Benchmark for La4Pb3 (I-43d)

### Volume
| source | value | notes |
|---|---|---|
| r²SCAN+rVV10 | 34.32 Å³/atom | calculated |
| DFT-PBEsol | 33.24 Å³/atom | calculated |
| DFT (r2SCAN) | 34.96 Å³/atom | calculated |
| PET-OMat-S (machine-learned potential) | 34.94 Å³/atom | calculated |
| WC | 33.6 Å³/atom | calculated |
| DFT-PBE | 35.07 Å³/atom | calculated |
| MACE-MPA-0 (machine-learned potential) | 34.6 Å³/atom | calculated |
| measured | 33.81 Å³/atom | diffraction |

### Lattice constant a
| source | value | notes |
|---|---|---|
| DFT-PBEsol | 9.764 Å | calculated |
| DFT (r2SCAN) | 9.924 Å | calculated |
| measured | 9.819 Å | diffraction |

### Formation energy
| source | value | notes |
|---|---|---|
| WC | -0.626 eV/atom | calculated |
| DFT-PBE | -0.628 eV/atom | calculated |
| DFT (r2SCAN) | -0.848 eV/atom | calculated |
| PET-OMat-S (machine-learned potential) | -0.636 eV/atom | calculated |
| MACE-MPA-0 (machine-learned potential) | -0.636 eV/atom | calculated |
| DFT-PBEsol | -0.644 eV/atom | calculated |
| r²SCAN+rVV10 | -0.839 eV/atom | calculated |
| measured | -489 kJ/mol, or -0.724 eV per atom | formation enthalpy, give or take 0.022, at 300 K, by direct isoperibol calorimetry |
| measured | -489.1 kJ/mol, or -0.7242 eV/atom | formation enthalpy, 300 K, direct isoperibol calorimetry |